Simulation summary

[r2SCAN+rVV10] LaInTe2 in R-3m, #166: static dielectric constant = 23.2
[r²SCAN] Mg3Sc2Ge3O12 in Ia-3d: net magnetic moment = 0.00 μB/atom
[r²SCAN] Pd4Cu3In in Im-3m: phonon-limited resistivity at 300 K = 4.5 μΩ cm
[HSE] Cs2TaO3F in P1, #1: calculated band gap = 3.83 eV
[r²SCAN] perovskite LaTmO3: volume = 14.7 Å³/atom
[r²SCAN] Hg3HfTe2F6 in P-3m1, #164: electronic permittivity = 5.05
[r2SCAN, static, by perturbation theory] NaBiTi2O6 in R3: powder's static d = 17.95 pm/V, static d for like polarisations in the best direction = 28.34 pm/V
[HSE] HfGeO4 in I41/amd, #141: calculated least direct gap = 6.30 eV, density = 7.52 g/cm³, energy above competing phases = 10 meV/atom
[PBEsol with the coupling to phonons] SrAu2 in Imma, #74: Sommerfeld coefficient γ = 2.64 mJ/(mol K²)
[r²SCAN] FeCr2Se4 in C2/m, #12: density = 5.81 g/cm³, energy above competing phases = 23 meV/atom, cohesive energy = 3.80 eV/atom; vs experiment: density = 5.71 g/cm³ (monoclinic, NiAs-related, X-ray)
[r²SCAN] PtThSe in P4/nmm: formation energy = -1.65 eV/atom
[r²SCAN] cubic Laves phase LaOs2: volume = 19.2 Å³/atom; vs experiment: volume = 19.29 Å³/atom (diffraction)
[r2SCAN+rVV10] TlGa2VSe6 in P1: formation energy = -0.62 eV/atom
[r²SCAN] LaPdSb in F-43m, #216: density = 7.66 g/cm³, energy above competing phases = 23 meV/atom, cohesive energy = 4.77 eV/atom
[GGA-PBEsol] ordered Ag3Cd0.5Zn0.5 in Fm-3m, #225: net magnetic moment = 0.00 μB/atom
[r²SCAN] LiZrS2 in R-3m: width of the clear window above the lowest plasmon = 0.72 eV, width of the hyperbolic range of photon energy = 1.10 eV, chroma C* = 27, lightness L* = 44, redness a* = 2, yellowness b* = -27